Simulation summary

IrGe2 in Fm-3m by LAK -> density of states within about 0.2 eV of the Fermi energy 0.405 states/eV per atom, average v_F 7.513 10⁵ m/s
WAl in P4/nmm, on the lattice of WSi by sX-LDA -> density of states within about 0.2 eV of the Fermi energy 0.364 states/eV per atom, average v_F 5.939 10⁵ m/s
Ir₅CuAl₄ intermetallic in P4/mmm, same cell size and shape as Ni₅CuAl₄ by DFT-LDA -> density of states within about 0.2 eV of the Fermi energy 0.234 states/eV per atom
MgIrGa in I4mm by vdW-DF3-opt2 -> density of states within about 0.2 eV of the Fermi energy 0.421 states/eV per atom, average v_F 3.529 10⁵ m/s
GaSbSeTe2 in C2/m by DFT-LDA -> density of states within about 0.2 eV of the Fermi energy 0.097 states/eV per atom
CoCuIn₃ intermetallic in P3m1 by DFT-LDA -> density of states within about 0.2 eV of the Fermi energy 0.385 states/eV per atom
Sc4PtAg3 in P4/mmm by DFT (PBEsol) -> density of states within about 0.2 eV of the Fermi energy 0.814 states/eV per atom, modulus of rigidity (Hill average) 33.01 GPa, isotropic Young's modulus in the Voigt–Reuss–Hill (VRH) scheme 89.47 GPa, c11 130.4 GPa, c12 92.30 GPa, c13 89.52 GPa
ZrZn2Ge in I4/mmm by DFT (PBEsol) -> density of states within about 0.2 eV of the Fermi energy 0.514 states/eV per atom, average v_F 4.726 10⁵ m/s, Drude plasma energy ħω_p averaged over directions 4.815 eV, in-plane Drude plasma frequency 4.802 eV, unscreened plasma frequency along c 4.839 eV, product of resistivity and electron mean free path, averaged over directions 13.08 10⁻¹⁶ Ω m²
Zn3Al in I4/mmm by HSE06 hybrid DFT -> density of states within about 0.2 eV of the Fermi energy 0.277 states/eV per atom, average v_F 14.46 10⁵ m/s
Y₂CuZnAs₂O₂ in P4̄m2, ε_biax = +0.8% in the (110) plane by r2SCAN meta-GGA -> density of states within about 0.2 eV of the Fermi energy 0.177 states/eV per atom, E_strain 1.052 meV per atom, mean biaxial stress (tension positive) 1.211 GPa
Zr2Se in P-3m1 by mBEEF -> density of states within about 0.2 eV of the Fermi energy 0.330 states/eV per atom, average v_F 2.929 10⁵ m/s
ScTiPd₄Al₂ intermetallic in P4/mmm by WC -> density of states within about 0.2 eV of the Fermi energy 0.593 states/eV per atom
NbWO₅ (niobium tungsten oxide) in Amm2 by HISS+SOC -> density of states within about 0.2 eV of the Fermi energy 0.150 states/eV per atom
CoTe in P63/mmc by r2SCAN meta-GGA -> density of states within about 0.2 eV of the Fermi energy 0.739 states/eV per atom, average v_F 3.579 10⁵ m/s
TaRu₃B (tantalum ruthenium boride) in Pm3̄m by r2SCAN meta-GGA -> density of states within about 0.2 eV of the Fermi energy 0.253 states/eV per atom, Drude plasma energy ħω_p averaged over directions 3.816 eV, product of resistivity and electron mean free path, averaged over directions 18.46 10⁻¹⁶ Ω m²
Ga₄AlN₂As₃ in R3m, same cell size and shape as Ga₄AlN₂P₃ by HSE06 hybrid DFT -> density of states within about 0.2 eV of the Fermi energy 0.063 states/eV per atom
InB₃Sb₂As₂ in Amm2 by r2SCAN+D3(BJ)-ATM -> density of states within about 0.2 eV of the Fermi energy 0.172 states/eV per atom
TiTa₂W₃ intermetallic in Amm2 by WC -> density of states within about 0.2 eV of the Fermi energy 0.956 states/eV per atom
ScHgGaAl intermetallic in Pmmm by r2SCAN meta-GGA -> density of states within about 0.2 eV of the Fermi energy 0.314 states/eV per atom, average v_F 8.143 10⁵ m/s
Mo₂BGe in P6₃/mmc by DFT-LDA -> density of states within about 0.2 eV of the Fermi energy 0.455 states/eV per atom
1T-PdTe₂, -1.5% strain applied along the [0001] axis by LDA (VWN) -> density of states within about 0.2 eV of the Fermi energy 0.490 states/eV per atom, average v_F 6.389 10⁵ m/s
CoPtMn intermetallic in Imm2 by DFT (PBEsol) (remark: doubtful) -> density of states within about 0.2 eV of the Fermi energy 1.226 states/eV per atom, average v_F 2.885 10⁵ m/s, spin polarisation near the Fermi level 37.95 %, modulus of rigidity (Hill average) 128.3 GPa, isotropic Young's modulus in the Voigt–Reuss–Hill (VRH) scheme 313.5 GPa, maximum local spin moment 2.225 μB
CeScSi (cerium scandium silicide) in I4/mmm, ε_biax = -3% in the (001) plane by r2SCAN+SOC -> density of states within about 0.2 eV of the Fermi energy 1.745 states/eV per atom, maximum local spin moment 1.012 μB, maximum absolute m_orb over all atomic sites 0.250 μB [observed: unstrained CeScSi (P-1): ordered moment = 1.51 μB (for Ce, 1.5 K, neutron powder diffraction)]
MoCo intermetallic in Pmma by HSEsol -> density of states within about 0.2 eV of the Fermi energy 0.617 states/eV per atom, average v_F 5.493 10⁵ m/s